{"formula": "GaBiAg₂S₄", "sg": "Pmn2₁", "xc": "r2SCAN", "mean Bader charge (Ag) [e]": 0.43, "mean Bader charge (Bi) [e]": 1.33, "mean Bader charge (Ga) [e]": 1.32, "mean Bader charge (S) [e]": -0.88}
{"formula": "BaPd2S3", "sg": "P41212", "xc": "r2SCAN", "r2SCAN gap without the coupling [eV]": 0.89}
{"formula": "PbAt₄O₁₂", "sg": "P-1", "xc": "r2SCAN", "energy above hull [meV/atom]": 72, "density [g/cm³]": 7.63, "formation energy with spin-orbit coupling [eV/atom]": -0.258}
{"formula": "VFe", "sg": "Pm-3m", "xc": "r2SCAN", "mean Bader basin volume (V) [Å³]": 10.7, "mean Bader basin volume (Fe) [Å³]": 14.6}
{"formula": "C₁₀H₈CoN₁₄", "sg": "C2/c", "xc": "r2SCAN+rVV10", "electrons per atom (filled shells, H 1s)": 0.5, "band centre from the valence band top (filled shells, H 1s) [eV]": -7.27}
{"formula": "CsK2AlF6", "sg": "P21/c", "xc": "r2SCAN", "hole mass (at 2° from the normal to the ab plane) [m_e]": 15}
{"formula": "ZnRh₂Y₄", "sg": "P4/mmm", "xc": "r2SCAN", "plasma frequency [eV]": 3.99, "rms Fermi velocity [×10⁵ m/s]": 4.13, "resistivity times mean free path [×10⁻¹⁶ Ω m²]": 14.0, "lowest plasma frequency [eV]": 3.75, "highest plasma frequency [eV]": 4.43, "resistivity times mean free path along best axis [×10⁻¹⁶ Ω m²]": 12.2}
{"formula": "Y6BiP2Se3", "sg": "C2/m", "xc": "r2SCAN+rVV10", "volume [Å³/atom]": 25}
{"formula": "TaAg₃F₈", "sg": "C222", "xc": "HSE06", "calculated band gap [eV]": 3.4}
{"formula": "bismuth-I", "xc": "r2SCAN+rVV10", "field gradient Vzz (Bi) [×10²¹ V/m²]": -5.52, "field gradient's asymmetry (Bi)": 0.00, "quadrupole coupling size (Bi) [MHz]": 56.4, "highest NQR line (Bi) [MHz]": 9.39, "measured": "quadrupole coupling 48.8 MHz (for Bi, for ²⁰⁹Bi, at 300 K, by nuclear quadrupole resonance, on a polycrystal)"}
{"formula": "Ag₂Mg₅Sc₅", "sg": "C2/m", "xc": "r2SCAN", "formation energy [eV/atom]": 0.0}
{"formula": "Au₈Pd₂Y", "sg": "C2/m", "xc": "r2SCAN", "absorption of a small sphere in water (400 to 700 nm) [μm²/μm³]": 19, "absorption of a small sphere in water (700 to 1350 nm) [μm²/μm³]": 5.4}
{"formula": "LaNi2Bi2", "sg": "P4/nmm", "xc": "r2SCAN", "states at the Fermi level per eV per atom of its element (La 5d)": 0.44, "states at the Fermi level per eV per atom of its element (La 4f)": 0.095, "states at the Fermi level per eV per atom of its element (Ni 3d)": 0.51, "states at the Fermi level per eV per atom of its element (Bi 6s)": 0.026, "states at the Fermi level per eV per atom of its element (Bi 6p)": 0.28}
{"formula": "MnLuRbTe₃", "sg": "Cmcm", "xc": "r2SCAN+rVV10", "distance to the next valence band of its spin [eV]": 0.03}
{"formula": "Ti2RuIr", "sg": "P4/mmm", "xc": "r2SCAN", "mean interband ε2 from 800 to 2500 nm": 23}
{"formula": "Ga₃NiCo", "sg": "Imma", "xc": "r2SCAN", "volume [Å³/atom]": 14}
{"formula": "SrBaCs₂F₆", "sg": "P2₁/c", "xc": "r2SCAN", "quadrupole coupling size (Ba) [MHz]": 12.8, "highest NQR line (Ba) [MHz]": 6.47, "field gradient Vzz (Sr) [×10²¹ V/m²]": 0.94, "field gradient's asymmetry (Sr)": 0.15, "quadrupole coupling size (Sr) [MHz]": 6.96, "highest NQR line (Sr) [MHz]": 1.16}
{"formula": "ZnCaOSe", "sg": "Cmc2₁", "xc": "r2SCAN", "nearest neighbours (Zn–O) [Å]": 1.92, "nearest neighbours (Ca–O) [Å]": 2.29, "nearest neighbours (Zn–Se) [Å]": 2.49}
{"formula": "NiFe₃Y₂", "sg": "R-3m", "xc": "r2SCAN", "mean Bader basin volume (Y) [Å³]": 15.1, "mean Bader basin volume (Fe) [Å³]": 16.9, "mean Bader basin volume (Ni) [Å³]": 17.7}
{"formula": "Li2CoRh2O6", "sg": "C2/m", "xc": "r2SCAN+U shifted to the HSE06 gap", "refractive index at long wavelengths": 2.64, "electronic permittivity": 6.95, "refractive index at 589 nm": 2.78, "birefringence at long wavelengths": 0.807, "birefringence at 589 nm": 1.201, "onset of direct absorption at 1 per μm [eV]": 1.74}
{"formula": "NbPdI₆", "sg": "C2/m", "xc": "HSE06", "calculated least direct gap [eV]": 1.47}
{"formula": "Sc6PuO12", "sg": "R-3", "xc": "r2SCAN+U", "electrons per atom (filled shells, O 2p)": 4.8, "band centre from the valence band top (filled shells, O 2p) [eV]": -2.51}
{"formula": "GaPd₆Ta", "sg": "P4/mmm", "xc": "r2SCAN", "mean Bader charge (Ta) [e]": 1.65, "mean Bader charge (Pd) [e]": -0.38, "mean Bader charge (Ga) [e]": 0.62}
{"formula": "AuAgRhY", "sg": "Pmmm", "xc": "r2SCAN", "mean Bader basin volume (Y) [Å³]": 13.4, "mean Bader basin volume (Rh) [Å³]": 19.8, "mean Bader basin volume (Ag) [Å³]": 17.7, "mean Bader basin volume (Au) [Å³]": 21.7}
{"formula": "BP3N6", "sg": "P21/c", "xc": "r2SCAN", "electron effective mass [m_e]": 2.90}
{"formula": "Au₂NiSc₈", "sg": "C2/m", "xc": "r2SCAN", "states at Fermi level with spin-orbit coupling [per eV per atom]": 0.48}
{"formula": "Y4Te3Se", "sg": "Cmmm", "xc": "r2SCAN+rVV10", "volume [Å³/atom]": 28}
{"formula": "Ni₈Si₂As", "sg": "C2/m", "xc": "r2SCAN", "volume [Å³/atom]": 11}
{"formula": "MnLiNa₂Cl₆", "sg": "P1", "xc": "r2SCAN+U", "energy above hull [meV/atom]": 32, "density [g/cm³]": 2.36}
{"formula": "Mg4In3", "sg": "P63/m", "xc": "r2SCAN", "nearest neighbours (Mg–In) [Å]": 3.06}
{"formula": "Ag₂SrBaSb₂", "sg": "P-3m1", "xc": "HSE06", "calculated least direct gap [eV]": 1.05, "calculated band gap with spin-orbit coupling [eV]": 0.27, "calculated least direct gap with spin-orbit coupling [eV]": 0.87}
{"formula": "C20H14N4O4", "sg": "P-1", "xc": "r2SCAN+rVV10", "hole mass (at 3° from [1−1−1]) [m_e]": 0.85, "hole mass (at 20° from [11−1]) [m_e]": 15, "hole mass (at 19° from [101]) [m_e]": 26}